{"compound": "GeSi2", "space_group": "C2/m", "method": "PBE0@PBE", "computed smallest direct gap [eV]": 2.293}
{"compound": "PbSnS2", "space_group": "R-3m", "system": "(11-20) facet, 8.4 Å film", "method": "SCAN", "computed smallest direct gap [eV]": 1.438}
{"compound": "LiSrSb", "space_group": "Pnma", "system": "(010) facet, 4.7 Å film", "method": "LDA", "computed smallest direct gap [eV]": 0.716}
{"compound": "Zn2AsBr", "space_group": "R3m", "system": "(11-20) surface, 8.1 Å film", "method": "HSE06", "computed smallest direct gap [eV]": 2.111}
{"compound": "Bi2Sb2SeTe5", "space_group": "Pm", "system": "ultrathin sheet, 1 layer", "method": "HSE06@PBE", "computed smallest direct gap [eV]": 1.440}
{"compound": "ordered MgS0.25Se0.75", "space_group": "R3m", "system": "(11-20) facet, 6.2 Å film", "method": "HSE06", "computed smallest direct gap [eV]": 3.750}
{"compound": "Bi2Sb2Se3Te3", "space_group": "Pm", "method": "HSEsol", "computed smallest direct gap [eV]": 0.554}
{"compound": "ordered Ge0.25Si0.75", "space_group": "Cmcm", "system": "(110) facet, 19.0 Å film, hydrogen-capped", "method": "HSE06@PBE", "computed smallest direct gap [eV]": 1.459}
{"compound": "Al2CS", "space_group": "R3m", "system": "(11-20) facet, 13.8 Å film", "method": "PBE", "computed smallest direct gap [eV]": 0.883}
{"compound": "CuTlSe2", "space_group": "I-42d", "system": "(110) surface, 8.3 Å film", "method": "HSE06", "computed smallest direct gap [eV]": 0.760}
{"compound": "delafossite AgAlO2", "space_group": "R-3m", "system": "(11-20) facet, 8.7 Å film", "method": "r²SCAN", "computed smallest direct gap [eV]": 1.773}
{"compound": "Mo2S3Se", "space_group": "C2/m", "method": "HSE06@PBE", "computed smallest direct gap [eV]": 1.882}
{"compound": "1T-SnSe2", "space_group": "P-3m1", "system": "sheet, 1 layer", "method": "HSE03", "computed smallest direct gap [eV]": 1.607, "experiment": "bulk SnSe2 (CdI2 type (C6), P-3m1): smallest direct gap 1.62 eV (direct transition, optical absorption)"}
{"compound": "ordered Mg0.5Zn0.5Se", "space_group": "P3m1", "system": "(11-20) facet, 6.2 Å film", "method": "PBE0@PBE", "computed smallest direct gap [eV]": 4.102}
{"compound": "ordered PbS0.5Se0.5", "space_group": "R-3m", "system": "(11-20) facet, 8.5 Å film", "method": "HSE06@PBE", "computed smallest direct gap [eV]": 1.759, "experiment": "bulk PbS0.5Se0.5 (alloy, Fm-3m): band gap 0.33 eV (300 K)"}
{"compound": "ordered Ge0.5Si0.5O2", "space_group": "I4_1md", "system": "(110) facet, 6.5 Å film", "method": "HSE06@PBE", "computed smallest direct gap [eV]": 4.840}
{"compound": "Sb2Se2Te", "space_group": "R3m", "method": "HSE03", "remark": "doubtful: the step to a band edge, which was taken from another method's bands, may not hold here", "computed smallest direct gap [eV]": 0.244}
{"compound": "ordered In0.4Ga0.6As", "space_group": "R3m", "system": "(11-20) facet, 8.3 Å film", "method": "optB88-vdW", "computed smallest direct gap [eV]": 1.030, "experiment": "In0.4Ga0.6As (alloy, F-43m): band gap 0.9 eV (polycrystal, direct, n-type, extrapolated to 0 K, optical absorption)"}
{"compound": "YSc2In3N6", "space_group": "C2/m", "system": "(100) surface, 20.9 Å film", "method": "PBE", "computed smallest direct gap [eV]": 1.806}
{"compound": "Cd2SSe", "space_group": "P3m1", "method": "HSE06@PBE", "computed smallest direct gap [eV]": 1.619}
{"compound": "SbAsO4", "space_group": "P2_1/m", "method": "PBEsol+D3(BJ)", "computed smallest direct gap [eV]": 3.434}
{"compound": "In2GaSb3", "space_group": "I-4m2", "system": "(100) facet, 4.6 Å film", "method": "PBE", "computed smallest direct gap [eV]": 0.746}
{"compound": "MgZn2O3", "space_group": "Imm2", "system": "(010) surface, 19.4 Å film", "method": "HSE06@PBE", "computed smallest direct gap [eV]": 3.301, "experiment": "MgZn2O3 (alloy, P63mc): band gap 3.99 eV (film, optical transmission)"}
{"compound": "InGa4AlN6", "space_group": "Cm", "system": "(010) facet, 14.7 Å film", "method": "PBE0@PBE", "computed smallest direct gap [eV]": 3.579}
{"compound": "InGaP2", "space_group": "Pmn21", "system": "(110) surface, 3.6 Å film", "method": "PBEsol", "computed smallest direct gap [eV]": 0.426, "experiment": "bulk InGaP2 (alloy, F-43m): band gap 1.9 eV (295 K)"}
{"compound": "ordered Sn0.5Si0.5C", "space_group": "P6_3mc", "system": "(11-20) facet, 8.4 Å film", "method": "PBE0@PBE", "computed smallest direct gap [eV]": 1.480}
{"compound": "AlB5N6", "space_group": "Cm", "system": "sheet, 2 layers", "method": "LDA", "computed smallest direct gap [eV]": 2.562}
{"compound": "AuYS2", "space_group": "P3m1", "method": "PBEsol0", "computed smallest direct gap [eV]": 1.444}
{"compound": "ordered In0.5Al0.5Sb", "space_group": "P3m1", "system": "(11-20) facet, 4.5 Å film", "method": "HSE06@PBE", "computed smallest direct gap [eV]": 1.988}
{"compound": "BiSbSeTe2", "space_group": "R3m", "system": "ultrathin sheet, 2 layers", "method": "HSE06@PBE", "computed smallest direct gap [eV]": 0.732}
{"compound": "CdHgZnS3", "space_group": "Imm2", "method": "PBE0@PBE", "computed smallest direct gap [eV]": 2.424}
{"compound": "AlInN2", "space_group": "P4/mmm", "method": "PBEsol", "computed smallest direct gap [eV]": 2.451, "experiment": "Al0.5In0.5N (alloy, wurtzite, P63mc): optical gap 2.56 eV (film, sputtered on sapphire, degenerate n-type 10^20-10^21 cm-3, Burstein-Moss shifted)"}